First-principles data

Formula; Symmetry; System; experiment; Theory; Remark; Result
Ti5Ir; C2/m; -; -; vdW-DF; -; average DOS within approximately ±0.2 eV of the Fermi level 1.450 states/eV per atom
BaMg2Au3; No. 123; -; -; MVS; doubtful; average DOS within approximately ±0.2 eV of the Fermi level 0.420 states/eV per atom
TaWIr6; P-6m2; -1% biaxial strain in the (0001) plane; -; DFT (PBEsol); -; calculated bandgap energy 0.0 eV
FeGe2; C2/m; -; FeGe2 (I4/mcm): band gap 0 eV (metallic, no gap); HSE06 hybrid DFT; -; calculated bandgap energy 0.0 eV
Sn3SiS4Se4; No. 10; (100) in-plane biaxial strain of +0.75%; -; rev-vdW-DF2; -; volume per atom 24 A^3/atom
PbCa3O4; No. 221; -; -; PBEsol+D3; -; volume per atom 15 A^3/atom
Ru12Al2Ge; No. 87; -; -; r2SCAN meta-GGA; -; volume per atom 14 A^3/atom
Mg2CdHgTe4; I-4; +1.5% biaxial strain in the (001) plane; -; r2SCAN meta-GGA; -; "reciprocal of the direction-averaged inverse hole effective mass 0.328 m0; strain-induced change in total energy 1.743 meV atom⁻¹; mean in-plane stress (negative in compression) 0.549 GPa"
IrGe; No. 62; -; band gap 0 eV (a metal, no gap); HSEsol; -; calculated bandgap energy 0.0 eV
AgAuCaO2; C2/c; -; -; WC; doubtful: it includes the strain energy of another functional's geometry; heat of formation -1.2 eV per atom
BeZn4Se3Te2; No. 44; -; -; HSE06 hybrid DFT; -; calculated lowest direct bandgap 2.203 eV
Sc2Se3; No. 148; -; -; r2SCAN meta-GGA; -; volume per atom 25 A^3/atom
Pd5AgSe; No. 123; -; -; r²SCAN+rVV10; -; heat of formation -0.1 eV per atom
BaCu2P2; I4/mmm; -; -; SOGGA; -; heat of formation -0.6 eV per atom
RbK4CuBi2; R-3m; -; -; DFT (PBEsol); -; calculated bandgap energy 0.3 eV
Pb3Te2Br2; No. 12; -; -; r2SCAN meta-GGA; -; volume per atom 38 A^3/atom